1. Ni2AuGa (space group P4/mmm), -1.2% biaxial strain in the (001) plane: PET-OMat-S (machine-learned potential) volume 13 Å³/atom
2. Ba2InO3F (space group P4/nmm), -1% (001) biaxial strain: DFT (r2SCAN) calculated band gap 2.8 eV; vs experimental value: unstrained Ba2InO3F (P4/nmm): band gap 4.28 eV (powder, diffuse reflectance)
3. NaBa2TaO5 (space group Immm): HLE16 (remark: doubtful) mean electron mass 1.24 m_e
4. GeBiTe2Se (space group C2), +1% (001) biaxial strain: r²SCAN+D3(BJ) lattice constant a 7.282 Å, lattice constant b 12.51 Å, lattice constant c 7.178 Å, density 6.256 g/cm³, mean distance to the nearest neighbour 2.592 Å, shortest distance from Ge to its first shell of neighbours 2.384 Å
5. Na3TeF (space group Pm-3m), +3.6% axial strain along [111] at fixed cross-section: DFT (r2SCAN) static permittivity 11
6. FeMn4 (space group I4/m), under 12 GPa: DFT (r2SCAN) density of states within about 0.4 eV of the Fermi level 0.840 states/eV per atom, largest spin moment on one atom 2.103 μB
7. WPdNi4 (space group F-43m): PET-OMat-S (machine-learned potential) lowest optical phonon at the zone centre (negative if imaginary) 80.79 cm⁻¹
8. Ti2MoAu (space group Ama2): DFT (r2SCAN) phonon-limited resistivity at 300 K 94 μΩ cm